1. hexagonal K<sub>6</sub>ZnSe<sub>4</sub> (space group P6<sub>3</sub>mc), under biaxial strain of +1.5% in the (0001) plane: r2SCAN lattice parameter a 10.34 angstrom, lattice constant c 7.780 angstrom, theoretical density 2.837 g cm⁻³, ⟨d<sub>NN</sub>⟩ 2.949 angstrom, shortest Se–X distance (X in the first shell) 2.526 angstrom, longest center-to-vertex distance in the Se coordination polyhedron 2.552 angstrom
2. SmCo2Ge2 (space group I4/mmm), -0.8% biaxial strain in the (001) plane: PBEsol lattice parameter a 3.902 angstrom, lattice constant c 10.34 angstrom, theoretical density 8.720 g cm⁻³, ⟨d<sub>NN</sub>⟩ 2.459 angstrom, shortest Co–X distance (X in the first shell) 2.304 angstrom, longest center-to-vertex distance in the Co coordination polyhedron 2.304 angstrom [lab value: unstrained SmCo2Ge2 (I4/mmm): a = 4.008, c = 10.14 Å (single crystal, 295 K, single-crystal X-ray diffraction)]
3. tetragonal Ta<sub>2</sub>PbSiGe<sub>4</sub> (space group P-42m), under biaxial strain of -1% in the (001) plane: PBE lattice parameter a 5.933 angstrom, lattice constant c 6.036 angstrom, theoretical density 6.938 g cm⁻³, ⟨d<sub>NN</sub>⟩ 2.516 angstrom, shortest Pb–X distance (X in the first shell) 2.837 angstrom, longest center-to-vertex distance in the Pb coordination polyhedron 2.837 angstrom
4. Mn2AlSb (space group P21), +1.6% biaxial strain in the (100) plane: PBE lattice parameter a 4.879 angstrom, unit-cell edge length b 5.072 angstrom, lattice constant c 5.023 angstrom, theoretical density 6.910 g cm⁻³, ⟨d<sub>NN</sub>⟩ 2.547 angstrom, shortest Mn–X distance (X in the first shell) 2.519 angstrom